Computed values

Calculations on Cu2NiCl6 (copper nickel chloride) in C2/m with r²SCAN+U yield a shear modulus of 11 GPa and a Young's modulus of 27 GPa. Calculations on CoPt2Te4 (cobalt platinum telluride) in C2/m with r²SCAN+rVV10 (remark: the magnetic order is undecided) yield a net moment of 0.0 μB/atom. Calculations on Na3TbHfO5 in P2/c with r²SCAN (remark: 4f levels left out) yield a calculated band gap of 4.9 eV. Calculations on Cd3GaCr8AsS15 in Pm with r²SCAN yield a calculated band gap of 0.6 eV. Calculations on LiTaNb2N4 in Pmma (start: HSE06) with G₀W₀@HSE06 with spin-orbit coupling yield a margin of the class by G0W0 of 0.91 eV, an inversion energy by G0W0 (negative if inverted) of -0.94 eV and a lasting inversion energy by G0W0 of -0.91 eV. With r²SCAN+U, we obtain for MnAuF3 (manganese gold fluoride) in I4/mmm (remark: the magnetic order is undecided) a net moment of 0.9 μB/atom. With r²SCAN+U, we obtain for CrRh3O6 (chromium rhodium oxide) in Pc an energy of formation of -1.3 eV/atom. When Ti3O5 (C2/m) is measured, the band gap is 0.3 eV (single crystal, 295 K, onset of optical conductivity from polarized reflectivity). Calculations on Ti3O5 (titanium oxide) in P-1 with r²SCAN+U yield a calculated least direct gap of 0.71 eV. With r²SCAN, we obtain for HfTi10MnB24 (hafnium titanium manganese boride) in Cmmm a volume of 9 Å³/atom. Calculations on CuWNO6 in P1 with r²SCAN+rVV10 yield a volume of 11 Å³/atom. Calculations on Mn2Co4Ga in P4mm with r²SCAN yield a net moment of 1.7 μB/atom. Calculations on CuGe2Sb2 in P3 with r²SCAN+rVV10 yield a net moment of 0.0 μB/atom.